Simulation summary

We ran DFT (r2SCAN) on NbTaMgO$_{6}$ (P$\bar{4}$2$_{1}$m) and found that its harmonic mean of the directional hole effective masses is 1.969 m_e.
We ran DFT (r2SCAN) on alpha-quartz SiO$_{2}$ (P3$_{2}$21) ((0001) plane strained biaxially by +1%, remaining dimensions unchanged) (remark: doubtful: the differences between the cells may be largely numerical noise or rounding) and found that its harmonic mean of the directional hole effective masses is 3.247 m_e.
We ran DFT-LDA on HfGeO$_{4}$ (I$\bar{4}$m2) and found that its mean atomic volume is 12 Å³ per atom. Measurements on HfGeO4 (I41/a) find a volume of 10.34 Å³/atom (diffraction).
We ran DFT (PBE) on Pb2Si4CGe5 (P3m1) and found that its electronic density of states near the Fermi level (within about 0.4 eV) is 0.371 states/eV per atom.
When Ta$_{2}$O$_{5}$ (Cmmm) is calculated with DFT (PBE), the mean atomic volume is 14 Å³ per atom. In experiments on Ta2O5 (Pmmm), the volume is 12.73 Å³/atom (diffraction).
When ZnBeSe$_{2}$ (P3m1) is calculated with DFT (PBEsol), the min. optical phonon freq. at Γ (imag. as negative) is 71.28 cm⁻¹.
We ran optB86b-vdW on ordered Sc$_{0.5}$Al$_{0.5}$N (P4/mmm) ([100]–[001] shear strain: +3%) and found that its effective mass of electrons is 0.23 m_e.
When a 2D form of V$_{2}$O$_{5}$ (uniaxial Δa/a$_{0}$ = +3%, with a the shortest lattice vector) is calculated with DFT (r2SCAN), the electron affinity (EA) is 6.7 eV.
When 1T-TiSe$_{2}$ is calculated with PBE+D3(BJ), the mean atomic volume is 21 Å³ per atom. In experiments on it, the volume is 21.80 Å³/atom (diffraction).
When Ge$_{2}$VSbTe$_{5}$ (P3m1) (-0.5% axial strain in the [11$\bar{2}$0] direction) is calculated with rev-vdW-DF2, the net magnetic moment μ is 0.2 μB/atom.
When W$_{2}$VTiN$_{2}$ (C222) is calculated with DFT (r2SCAN), the D$_{calc}$ is 11.87 g/cc, the mean NN distance is 2.080 Å, the lattice parameter a is 5.962 Å, the lattice constant b is 7.775 Å and the cell length c is 5.968 Å.
When La$_{2}$Na$_{2}$SbCl$_{5}$ (I4/mmm) is calculated with SevenNet-l3i5+D3(BJ) (machine-learned potential), the mean atomic volume is 33 Å³ per atom.